Computed values

Task: estimate the HSE06 result for L12 PdCu3.
Answer: density of states within about 0.4 eV of the Fermi energy 0.243 states/eV per atom

Q: What does optB88-vdW give for the (100) surface of CaMgSi2P4 [I-4] (6.3 Å film) (remark: doubtful: it includes the strain energy of another functional's geometry)?
A: The γ_surf is 1.00 J m-2.

Q: What does PBEsol give for FePd3(100) surface [I4/mmm, No. 139] (3.8 Å thick film)?
A: The γ_surf is 1.93 J m-2.

Task: estimate the HSE06 result for Pd3MnS4 [P42/m, No. 84].
Answer: calculated band gap 0.00 eV

Q: What does SOGGA give for Li incorporated on the Zn sublattice (Li_Zn) (next to 4 Al and 8 Pt) in Pt4Zn3Al [C2/m, No. 12] (1 of 12 replaced) (remark: doubtful)?
A: The density of states within about 0.4 eV of the Fermi energy is 0.208 states/eV per atom.

Q: What does HSE06 give for Cu incorporated on the Au sublattice (Cu_Au) (site 1 of 4) in Au4In3Sn3 [P3m1, No. 156] (1 of 12 replaced)?
A: The energy of substitution is 0.48 eV.

Task: estimate the LDA result for a sheet of alpha-TiCl3 [R-3] (2 layers).
Answer: net magnetization 0.25 Bohr magnetons per atom

Q: What does HSE06 give for Sn incorporated on the Cu sublattice (Sn_Cu) in orthorhombic copper germanate (1 of 6 replaced) (remark: not the ground state; doubtful: the moment doesn't fit the electron count, so bands are partly filled on this k-mesh)?
A: The calculated width of the largest electronic gap close to EF is 1.562 eV, the calculated energy separation between the highest filled and lowest empty states is 0.000 eV, the total spin magnetic moment of the cell is 3.25 Bohr magnetons and the highest spin magnetic moment among all atomic sites is 0.692 Bohr magnetons.
Experimentally, undoped CuGeO3 (orthorhombic chain germanate, Pmma) has a band gap of 3.5 eV (optical absorption).

Task: estimate the PBEsol result for the (010) surface of CsVSSe2 [P-1] (13.1 Å film).
Answer: density of states within about 0.2 eV of the Fermi energy 0.425 states/eV per atom and highest spin magnetic moment among all atomic sites 0.000 Bohr magnetons

Q: What does PBEsol give for MnAl3 [P42/mnm, No. 136]?
A: The net magnetization is 0.25 Bohr magnetons per atom.

Q: What does HSE06 give for a 2D sheet of Hf2PtSe3Te3?
A: The ionization energy is 5.26 eV.

Task: estimate the r2SCAN result for La2RhCo3As4 [P-4m2, No. 115].
Answer: bulk modulus 131 GPa

Q: What does r2SCAN+D3(BJ) give for AgCuIn2Se4(100) surface [I-42m, No. 121] (8.9 Å thick film)?
A: The γ_surf is 0.97 J m-2.

Task: estimate the rev-vdW-DF2 result for ZrSn3S4Se4 [C2/m, No. 12].
Answer: heat of formation -0.60 eV atom⁻¹

Q: What does MACE-MPA-0 (machine-learned potential) give for Ir incorporated on the Y sublattice (Ir_Y) in yttrium hexaboride (YB6) [Pm-3m, No. 221] (1 of 4 replaced)?
A: The energy of substitution is 5.09 eV.

Task: estimate the CHGNet 0.3.0 (machine-learned potential) result for RuWO5 [Pmma, No. 51].
Answer: V/N 13.6 Å³/atom

Q: What does DD-RSH-CAM give for a neutral Y-on-Sc antisite (Y_Sc) in YScAlInN4 [P2/m, No. 10] (32-atom host supercell)?
A: The calculated width of the largest electronic gap close to EF is 2.741 eV and the calculated energy separation between the highest filled and lowest empty states is 2.741 eV.

Q: What does AM05 give for a neutral In vacancy (V_In) (site 2 of 2) in NiIn2Te4 [I-4, No. 82] (relative to the pure elements, supercell of 35 atoms) (remark: doubtful: it includes the strain energy of another functional's geometry)?
A: The formation energy E_f is 1.45 eV.

Q: What does PBEsol give for Ti6Ga2C [P-62m, No. 189]?
A: The density of states within about 0.4 eV of the Fermi energy is 0.924 states/eV per atom.

Q: What does HSE06 give for a (001) slab of potassium tribromide (KBr3) [P-1, No. 2] (21.0 Å thick film)?
A: The calculated minimum direct energy gap is 2.690 eV.

Q: What does PBEsol give for Si incorporated on the In sublattice (Si_In) (site 1 of 3) in ScInN2 [Pm, No. 6] (1 of 6 replaced)?
A: The energy of substitution is -0.42 eV.

Q: What does r2SCAN+SOC give for a neutral Ca-on-Ga antisite (Ca_Ga) in Ca2Cu3Ga [P63/mmc, No. 194] (relative to the pure elements, supercell of 36 atoms)?
A: The formation energy E_f is 2.90 eV.

Q: What does PET-OMat-S (machine-learned potential) give for Co3PdNi2(11-20) surface [P-6m2, No. 187] (3.8 Å thick film)?
A: The γ_surf is 2.12 J m-2.

Q: What does HSE06+D3 give for a 2D sheet of diindium pentatelluride (In2Te5) [C2/m, No. 12] (1-layer)?
A: The ionization energy is 5.46 eV.

Task: estimate the PBEsol result for PtNiSi2 [P21/m].
Answer: density of states within about 0.4 eV of the Fermi energy 0.305 states/eV per atom, VRH shear modulus G 82.94 GPa, VRH Young's modulus 217.7 GPa, νH 0.312, polycrystalline P-wave velocity 5.621 km/s and transverse acoustic velocity vT in polycrystalline form 2.938 km/s

Q: What does r2SCAN+SOC give for Mg2PtPd3(010) surface [Cmmm, No. 65] (18.2 Å thick film)?
A: The γ_surf is 1.44 J m-2.

Task: estimate the PET-OMat-S (machine-learned potential) result for Cu incorporated on the Ag sublattice (Cu_Ag) in AgBiF5 [C2/c, No. 15] (1 of 4 replaced).
Answer: energy of substitution -1.03 eV

Task: estimate the rigid-ion Morse (force field) result for a (100) slab of dibarium trisilicate (Ba2Si3O8) [P21/c, No. 14] (12.4 Å thick film).
Answer: γ_surf 0.72 J m-2

Q: What does MACE-MPA-0 (machine-learned potential) give for BaSr2Lu2O5Te [I4mm, No. 107]?
A: The highest zone-center phonon frequency of the computed cell is 691.8 cm^-1 and the ΔH_mix relative to Sr3Lu2O5Te (P4/mmm) and Ba3Lu2O5Te (P4/mmm) is -3.141 meV/atom.

Task: estimate the r2SCAN result for Hf2NiSi2(010) surface [C2/m, No. 12] (5.8 Å thick film).
Answer: average distance from each atom to its closest neighbor 2.443 Å, z_max − z_min of the slab's atomic positions 4.229 Å and separation of the closest pair of atoms 2.166 Å

Q: What does r2SCAN+SOC give for NbWPd2Si2(010) surface [P21/m, No. 11] (7.4 Å thick film)?
A: The density of states within about 0.2 eV of the Fermi energy is 0.639 states/eV per atom.

Task: estimate the MACE-MPA-0 (machine-learned potential) result for neutral interstitial O (O_i) in YInSe2 [R3m, No. 160] (relative to the pure elements, supercell of 28 atoms).
Answer: formation energy E_f -2.55 eV